DFT results

crystal	theory	remark	highest-frequency Γ mode without LO–TO splitting [cm^-1]	measured
wurtzite gallium(III) antimonide	DFT-LDA	without LO-TO splitting	231	GaSb (zinc blende, F-43m): highest zone-centre phonon 225.6 cm⁻¹ (Raman scattering)